fluorite-type ScH2 (Fm-3m), +3% biaxial strain in the (001) plane by PET-OMAD-S (machine-learned potential) => energy relative to the unstrained structure 7.755 meV/atom, mean in-plane stress σ<sub>∥</sub> (positive = tensile) 4.601 GPa
Y2GeO5 (C2/c), -0.8% biaxial strain in the (001) plane by DFT (PBE) => average volume per atom 14 Å^3/atom; vs lab value: unstrained Y2GeO5 (C2/c): volume = 14.09 Å³/atom (300 K, diffraction)
WP (No. 216) by r2SCAN meta-GGA => D(E) averaged from about 0.2 eV below to about 0.2 eV above E<sub>F</sub> 1.285 states/eV per atom, average v<sub>F</sub> 3.779 10⁵ m/s, energy relative to the WC-type phase 975.8 meV/atom
β-quartz GeO2 (P6222) by MACE-MPA-0 (machine-learned potential) => relative energy vs. the P63/mmc polymorph -51.09 meV/atom
HoAgS<sub>2</sub> (No. 141) by DFT (PBEsol) => density ρ 6.832 g/cm³, avg. NN distance r<sub>NN</sub> 2.677 angstrom, a 5.347 angstrom, c 11.46 angstrom, mean distance d<sub>avg</sub> of the 6 nearest atoms from the S site 2.739 angstrom
NbW<sub>2</sub>MoSe<sub>8</sub> (No. 25), -2% axial strain in the [001] direction by GFN1-xTB (tight binding) (remark: doubtful: the average over energy may be far from the value at the Fermi level itself, and can even change the other way) => D(E) averaged from about 0.4 eV below to about 0.4 eV above E<sub>F</sub> 0.306 states/eV per atom
ZnSn2GeO4 (Cm), +2.4% biaxial strain in the (100) plane, other dimensions held by HSE06@PBE => calculated band gap 2.1 eV
ordered Hf<sub>0.25</sub>Zr<sub>0.75</sub>N (No. 221) by DFT (PBEsol) => a 4.538 angstrom, density ρ 9.028 g/cm³, avg. NN distance r<sub>NN</sub> 2.269 angstrom
KYHf<sub>2</sub>O<sub>6</sub> (No. 38), in the unit cell of KLaHf<sub>2</sub>O<sub>6</sub> by DFT (PBEsol) => directionally averaged hole effective mass (harmonic mean) 1.611 m0
CoPt (No. 123), in the unit cell of PdPt by DFT (PBEsol) => lowest zone-centre optic mode frequency (negative when imaginary) 106.5 cm^-1
ordered GeS<sub>0.25</sub>Se<sub>0.75</sub> (No. 6), +2% equibiaxial strain in (001), other strain components zero by HSE06@PBE => calculated band gap 1.6 eV; vs lab value: GeS0.25Se0.75 (alloy, Pnma): band gap = 1.27 eV (nanostructure, diffuse reflectance)
Fe<sub>2</sub>O<sub>3</sub> (No. 167), -1% axial strain in the [0001] direction by MACE-MPA-0 (machine-learned potential) => energy relative to the unstrained structure 0.603 meV/atom, σ (uniaxial, tension positive) -1.722 GPa
TiPdSi4 (R-3m) by DFT-LDA (remark: doubtful: it includes the strain energy of another functional's geometry) => E<sub>f</sub> -0.4 eV per atom
ordered Mg<sub>0.125</sub>Zn<sub>0.875</sub>O (No. 156), -1% isotropic strain within the (0001) plane by DFT (PBEsol) => a 3.212 angstrom, c 21.03 angstrom, density ρ 5.391 g/cm³, avg. NN distance r<sub>NN</sub> 1.966 angstrom, d<sub>min</sub>(Mg–first shell) 1.952 angstrom, largest Mg–ligand distance in the first coordination shell 1.976 angstrom
wurtzite AlP (P63mc) by SevenNet-l3i5 (machine-learned potential) => polycrystalline transverse sound velocity 4.204 km s⁻¹, Debye temperature (elastic) 507.5 K; vs lab value: AlP (F-43m): Debye temperature = 687 K (300 K)
ordered MgHf<sub>0.5</sub>Zr<sub>0.5</sub>O<sub>3</sub> (No. 123) by DFT (PBE) => density ρ 5.036 g/cm³, avg. NN distance r<sub>NN</sub> 2.209 angstrom, a 5.781 angstrom, c 4.087 angstrom, mean distance d<sub>avg</sub> of the 12 nearest atoms from the Mg site 2.891 angstrom
IrCu<sub>2</sub>Al (No. 160), at a pressure of 5 GPa by r2SCAN meta-GGA => average volume per atom 12 Å^3/atom
In<sub>4</sub>Ga<sub>3</sub>As<sub>7</sub> (No. 160), R3m-ordered, unlike-pair fraction 14% by WC (remark: doubtful: it includes the strain energy of another functional's geometry) => E<sub>f</sub> -0.2 eV per atom
MgCdC12 (P6/mmm) by DFT (PBEsol) (remark: doubtful) => D(E) averaged from about 0.4 eV below to about 0.4 eV above E<sub>F</sub> 0.141 states/eV per atom
PtCdPb (No. 74) by PET-OMat-S (machine-learned potential) => lowest zone-centre optic mode frequency (negative when imaginary) -46.80 cm^-1
SnTaS<sub>2</sub>Te<sub>2</sub>, sheet by DFT (PBEsol) => calculated band gap 0.0 eV
In<sub>4</sub>NSb<sub>3</sub> (No. 115) by SevenNet-l3i5 (machine-learned potential) => E<sub>f</sub> 0.1 eV per atom
ReAsF (P-6m2) by DFT-LDA => calculated band gap 0.0 eV
Na<sub>4</sub>MnF<sub>7</sub> (No. 119) by PBE+U => a 7.258 angstrom, c 7.043 angstrom
CsPdCrF<sub>6</sub> (No. 74) by PBE+U => magnetic moment 0.1 μ_B/atom
Sc<sub>2</sub>V (No. 187) by SevenNet-0 (machine-learned potential) (remark: without LO-TO splitting) => highest phonon wavenumber at q = 0 (without LO–TO splitting) 142 cm^-1
KRbCd<sub>2</sub>O<sub>3</sub> (No. 166), at a pressure of 3 GPa by PET-MAD-S 1.6 (machine-learned potential) => average volume per atom 23 Å^3/atom
Ru<sub>3</sub>HgC (No. 221) by DFT (PBE) => density ρ 12.38 g/cm³, avg. NN distance r<sub>NN</sub> 2.223 angstrom, a 4.105 angstrom, mean distance d<sub>avg</sub> of the 2 nearest atoms from the Ru site 2.053 angstrom
ordered CdS<sub>0.75</sub>Se<sub>0.25</sub> (No. 215), +1% axial strain in the [110] direction by GLLB-SC => calculated minimum vertical band gap 1.904 eV
ZnSiSb<sub>2</sub> (No. 123) by SevenNet-0 (machine-learned potential) (remark: doubtful: it relaxed to a cell whose proportions differ from the given one's by over 8%) => average volume per atom 22 Å^3/atom
SnSiO4 (C2) by DFT (PBEsol) => E<sub>f</sub> -2.1 eV per atom
La<sub>2</sub>ScTl<sub>9</sub> (No. 164) by DFT (PBE) => D(E) averaged from about 0.4 eV below to about 0.4 eV above E<sub>F</sub> 0.528 states/eV per atom